First-principles data

Crystal & Space group & Case & Functional & Remark & Result & observed \\
\hline
NdRh2Si2 & I4/mmm, #139 & neutral Nd-on-Rh antisite, 25-atom cell, chemical potentials of the pure elements & SevenNet-l3i5 (machine-learned potential) & - & defect formation enthalpy ΔH$_f$ 3.93 eV & - \\
HgTe & F-43m & - & GGA-PBEsol & - & average volume per atom 34.5 Å³ per atom & volume = 33.50 Å³/atom (diffraction) \\
SnSiGe2 & P3m1 & - & DFT-LDA & doubtful: it includes the strain energy of another functional's geometry & formation energy per atom 0.12 eV/atom & - \\
Nb6B3C & Amm2 & - & r²SCAN & - & ρ 8.024 g cm⁻³; average nearest-neighbor distance 2.197 Å; a-axis length 3.291 Å; lattice parameter b 8.695 Å; lattice parameter c 8.706 Å; mean shortest distance from B to any other atom 1.819 Å & - \\